Computed values

BaCa3Mg4P4H4 in I4mm was studied in PET-OMAD-S (machine-learned potential), where its Voigt–Reuss–Hill shear modulus equals 27.24 GPa, its polycrystalline Young's modulus (Hill) equals 67.39 GPa, its elastic modulus C11 equals 93.34 GPa, its elastic modulus C12 equals 32.04 GPa, its elastic modulus C13 equals 29.65 GPa and its elastic modulus C33 equals 43.70 GPa.

CoCu3 in Pmmn was studied in SevenNet-l3i5 (machine-learned potential) (remark: not the ground state), where its Voigt–Reuss–Hill shear modulus equals 56.17 GPa, its polycrystalline Young's modulus (Hill) equals 153.4 GPa, its Hill-averaged Poisson ratio equals 0.366, its longitudinal wave velocity of the polycrystalline aggregate equals 5.423 km s⁻¹, its transverse sound velocity v_t of the polycrystalline aggregate equals 2.496 km s⁻¹ and its Debye temperature from elastic wave velocities equals 371.1 K.

Within PET-OMAD-S (machine-learned potential), CaMgMo2N6 in P1 is found to have a Voigt–Reuss–Hill shear modulus of 45.27 GPa, a polycrystalline Young's modulus (Hill) of 116.4 GPa, a Hill-averaged Poisson ratio of 0.286, a longitudinal wave velocity of the polycrystalline aggregate of 6.079 km s⁻¹, a transverse sound velocity v_t of the polycrystalline aggregate of 3.329 km s⁻¹ and a Debye temperature from elastic wave velocities of 460.3 K.

Hg6S2SeTe3 in P3m1 was studied in Stillinger-Weber (force field), where its Voigt–Reuss–Hill shear modulus equals 16.22 GPa, its polycrystalline Young's modulus (Hill) equals 43.86 GPa, its elastic modulus C11 equals 70.81 GPa, its elastic modulus C12 equals 38.36 GPa, its elastic modulus C13 equals 36.75 GPa and its elastic modulus C33 equals 79.07 GPa.

Bi2S3 in P21/m was studied in MACE-MPA-0 (machine-learned potential), where its Voigt–Reuss–Hill shear modulus equals 11.31 GPa, its polycrystalline Young's modulus (Hill) equals 29.00 GPa, its Hill-averaged Poisson ratio equals 0.282, its longitudinal wave velocity of the polycrystalline aggregate equals 2.566 km s⁻¹, its transverse sound velocity v_t of the polycrystalline aggregate equals 1.414 km s⁻¹ and its Debye temperature from elastic wave velocities equals 150.7 K. Measurements on Bi2S3 (Pnma) find a Young's modulus of 41.5 GPa, a longitudinal speed of sound of 2.864 km/s and a transverse speed of sound of 1.6 km/s.

Within SevenNet-l3i5 (machine-learned potential), delafossite copper scandium oxide in R-3m is found to have a Voigt–Reuss–Hill shear modulus of 39.51 GPa, a polycrystalline Young's modulus (Hill) of 107.6 GPa, an elastic modulus C11 of 177.4 GPa, an elastic modulus C12 of 68.92 GPa, an elastic modulus C13 of 96.61 GPa and an elastic modulus C33 of 369.6 GPa.

Within PET-OMat-S (machine-learned potential), hexagonal InSc4MgC2 in P-6m2 is found to have a Voigt–Reuss–Hill shear modulus of 33.59 GPa, a polycrystalline Young's modulus (Hill) of 85.79 GPa, an elastic modulus C11 of 146.8 GPa, an elastic modulus C12 of 48.90 GPa, an elastic modulus C13 of 20.21 GPa and an elastic modulus C33 of 115.4 GPa.

tetragonal Sn4CoNi in I422 was studied in PET-OMat-S (machine-learned potential), where its Voigt–Reuss–Hill shear modulus equals 43.18 GPa, its polycrystalline Young's modulus (Hill) equals 111.7 GPa, its elastic modulus C11 equals 163.6 GPa, its elastic modulus C12 equals 45.99 GPa, its elastic modulus C13 equals 57.71 GPa and its elastic modulus C33 equals 162.3 GPa.